Computed values

Zr-Pt-Sn compound Zr₆PtSn (Pm3̄, cubic) | WC | density of states N(E) averaged over approximately EF ± 0.2 eV: 0.931 states/eV per atom
RuPd3Ge4 (Pm), +3% biaxial strain in the (001) plane, other dimensions held | TASK | density of states N(E) averaged over approximately EF ± 0.2 eV: 0.366 states/eV per atom
NbAu (P4/mmm) | DFT-PBEsol | density of states N(E) averaged over approximately EF ± 0.2 eV: 0.871 states/eV per atom | mean Fermi speed: 5.339 10⁵ m/s | modulus of rigidity (Hill average): 67.20 GPa | VRH-averaged elastic modulus E: 181.2 GPa | C11: 273.2 GPa | C12: 123.0 GPa
Ti2ZnN (P63/mmc) | r2SCAN+rVV10 | density of states N(E) averaged over approximately EF ± 0.2 eV: 0.492 states/eV per atom
L12 TaCo₃, +1.5% shear strain between [001] and [110] | DFT-PBEsol | density of states N(E) averaged over approximately EF ± 0.2 eV: 0.993 states/eV per atom | mean Fermi speed: 2.521 10⁵ m/s | strain energy per atom: 1.547 meV/atom | shear stress τ: 2.846 GPa
Ba-Mg compound Ba₅Mg (P4/mmm, tetragonal) | r2SCAN+SOC | density of states N(E) averaged over approximately EF ± 0.2 eV: 1.562 states/eV per atom | total-energy difference E − E_C2/m: -10.91 meV/atom
BaOsSbO6 (P312) | DFT-PBEsol | density of states N(E) averaged over approximately EF ± 0.2 eV: 0.381 states/eV per atom | spin polarization around the Fermi energy: 68.02 % | highest spin magnetic moment among all atomic sites: 1.818 Bohr magnetons
Au-Ni-In compound Au₃Ni₄In₂ (C2/m, monoclinic), +2% biaxial strain in the (001) plane | hybrid DFT (HSE06) | density of states N(E) averaged over approximately EF ± 0.2 eV: 0.321 states/eV per atom | strain energy per atom: 9.575 meV/atom | average of the two in-plane principal stresses (tension taken as positive): 4.838 GPa
Ta₂Nb₂SiC₂ (R3m, rhombohedral), +2.4% biaxial strain in the (0001) plane | DFT (r2SCAN) | density of states N(E) averaged over approximately EF ± 0.2 eV: 0.485 states/eV per atom | average of the two in-plane principal stresses (tension taken as positive): 5.619 GPa
B2 TiRu, -0.75% uniaxial strain along [111] | hybrid DFT (HSE06) | density of states N(E) averaged over approximately EF ± 0.2 eV: 0.152 states/eV per atom | mean Fermi speed: 8.627 10⁵ m/s
Ru-Pt-Ag compound Ru₃Pt₂Ag (Cm, monoclinic), +0.5% biaxial strain in the (001) plane | MS0 | density of states N(E) averaged over approximately EF ± 0.2 eV: 1.077 states/eV per atom
Mo-Rh-Pt compound MoRh₂Pt (Pmm2, orthorhombic) | DFT (r2SCAN) | density of states N(E) averaged over approximately EF ± 0.2 eV: 1.018 states/eV per atom | mean Fermi speed: 3.615 10⁵ m/s
Nb-Cu-Al compound NbCu₃Al (Cmcm, orthorhombic), -1.5% uniaxial strain along [001] | hybrid DFT (HSE06) | density of states N(E) averaged over approximately EF ± 0.2 eV: 0.364 states/eV per atom
SrCuAs (P63/mmc) | DFT (LDA) | density of states N(E) averaged over approximately EF ± 0.2 eV: 0.097 states/eV per atom
vanadium chromium boride VCrB₂ (Amm2, orthorhombic), +2.25% biaxial strain in the (001) plane, other dimensions held | DFT (r2SCAN) | density of states N(E) averaged over approximately EF ± 0.2 eV: 0.552 states/eV per atom | mean Fermi speed: 3.478 10⁵ m/s | strain energy per atom: 18.96 meV/atom | average of the two in-plane principal stresses (tension taken as positive): 15.11 GPa
titanium vanadium nitride Ti₃V₂N₄ (C2/m, monoclinic), at 8 GPa | DFT (r2SCAN) | density of states N(E) averaged over approximately EF ± 0.2 eV: 0.260 states/eV per atom
Fe-Pt-Ni compound Fe₃Pt₂Ni (C2/m, monoclinic), at 6 GPa | DFT-PBEsol | density of states N(E) averaged over approximately EF ± 0.2 eV: 0.704 states/eV per atom | spin polarization around the Fermi energy: -42.48 % | highest spin magnetic moment among all atomic sites: 2.775 Bohr magnetons
chromium molybdenum carbide CrMo₂C₂ (R3̄m, rhombohedral) | DFT-PBEsol | density of states N(E) averaged over approximately EF ± 0.2 eV: 0.857 states/eV per atom | spin polarization around the Fermi energy: 30.56 % | modulus of rigidity (Hill average): 109.8 GPa | VRH-averaged elastic modulus E: 291.9 GPa | C11: 432.4 GPa | C12: 163.7 GPa
Sc-Hf-Ag compound Sc₃HfAg₄ (P4/mmm, tetragonal) | vdW-DF | density of states N(E) averaged over approximately EF ± 0.2 eV: 1.092 states/eV per atom
Mn-Al compound Mn₂Al (I4/mmm, tetragonal), -0.5% biaxial strain in the (110) plane | optPBE-vdW | density of states N(E) averaged over approximately EF ± 0.2 eV: 0.956 states/eV per atom | mean Fermi speed: 2.098 10⁵ m/s | strain energy per atom: 0.776 meV/atom | average of the two in-plane principal stresses (tension taken as positive): -2.074 GPa
L21 Co₂FeAl, +2.4% biaxial strain in the (110) plane, other dimensions held | DFT-PBEsol | density of states N(E) averaged over approximately EF ± 0.2 eV: 0.275 states/eV per atom | mean Fermi speed: 6.091 10⁵ m/s | spin polarization around the Fermi energy: 58.51 % | highest spin magnetic moment among all atomic sites: 2.737 Bohr magnetons | magnetocrystalline anisotropy energy E_MCA (positive favors an easy axis): -0.011 meV/atom | volumetric magnetocrystalline anisotropy Kmc (positive for easy axis, negative for easy plane): -0.157 MJ/m³; vs lab value: CoFe0.5Al0.5 (Pm-3m): ordered moment 2.68 μB (film, 10 nm, for Fe, 300 K, XMCD sum rules)
Ta-Nb-Hg compound Ta₂Nb₃Hg (Cmmm, orthorhombic) | DFT-PBEsol | density of states N(E) averaged over approximately EF ± 0.2 eV: 0.932 states/eV per atom | modulus of rigidity (Hill average): 63.98 GPa | VRH-averaged elastic modulus E: 172.2 GPa | Poisson's ratio from the Hill-averaged bulk and shear moduli: 0.345 | longitudinal sound velocity vl (polycrystalline): 4.552 km s⁻¹ | aggregate shear-wave velocity VS: 2.211 km s⁻¹
Sc4BiTe3 (Pmmm), on the lattice of Sc4BiSe3 | DFT-PBEsol | density of states N(E) averaged over approximately EF ± 0.2 eV: 0.522 states/eV per atom
AgAl2Se4 (P-42m), on the lattice of AgAl2Te4 | DFT (r2SCAN) | density of states N(E) averaged over approximately EF ± 0.2 eV: 0.927 states/eV per atom | modulus of rigidity (Hill average): 11.39 GPa | VRH-averaged elastic modulus E: 25.76 GPa | C11: 28.85 GPa | C12: 9.68 GPa | C13: 3.46 GPa
Fe-Ir compound Fe₅Ir₄ (I4/mmm, tetragonal), +3.6% shear strain between [110] and [001] | DFT (LDA) (remark: not the ground state) | density of states N(E) averaged over approximately EF ± 0.2 eV: 1.417 states/eV per atom | spin polarization around the Fermi energy: 2.01 % | highest spin magnetic moment among all atomic sites: 1.621 Bohr magnetons
LaSiBi₂ (P4/mmm, tetragonal), on the lattice of LaGeBi2 | DFT-PBEsol (remark: doubtful) | density of states N(E) averaged over approximately EF ± 0.2 eV: 0.663 states/eV per atom | mean Fermi speed: 6.394 10⁵ m/s
Ti-Ni-Zn-Al compound Ti₂Ni₄ZnAl (P3̄m1, trigonal), -3.6% uniaxial strain along [1-100] | HISS | density of states N(E) averaged over approximately EF ± 0.2 eV: 0.540 states/eV per atom | strain energy per atom: 8.515 meV/atom | σ (uniaxial, tension positive): -6.413 GPa
W-Ru-Pt compound WRu₂Pt (Amm2, orthorhombic) | DFT-PBEsol | density of states N(E) averaged over approximately EF ± 0.2 eV: 0.778 states/eV per atom
Y-Ru-Zn compound YRuZn₄ (F4̄3m, cubic) | DFT-PBEsol | density of states N(E) averaged over approximately EF ± 0.2 eV: 0.617 states/eV per atom
TiMoReS6 (P3m1), at 1 GPa | DFT (r2SCAN) | density of states N(E) averaged over approximately EF ± 0.2 eV: 0.329 states/eV per atom | spin polarization around the Fermi energy: 50.24 % | highest spin magnetic moment among all atomic sites: 0.478 Bohr magnetons
TiNi7 (P-6m2) | vdW-DF2 | density of states N(E) averaged over approximately EF ± 0.2 eV: 1.494 states/eV per atom | spin polarization around the Fermi energy: -43.64 % | highest spin magnetic moment among all atomic sites: 0.277 Bohr magnetons
Hf₃SSe₂Te₃ (P3m1, trigonal), +0.8% biaxial strain in the (0001) plane | hybrid DFT (HSE06) | density of states N(E) averaged over approximately EF ± 0.2 eV: 0.109 states/eV per atom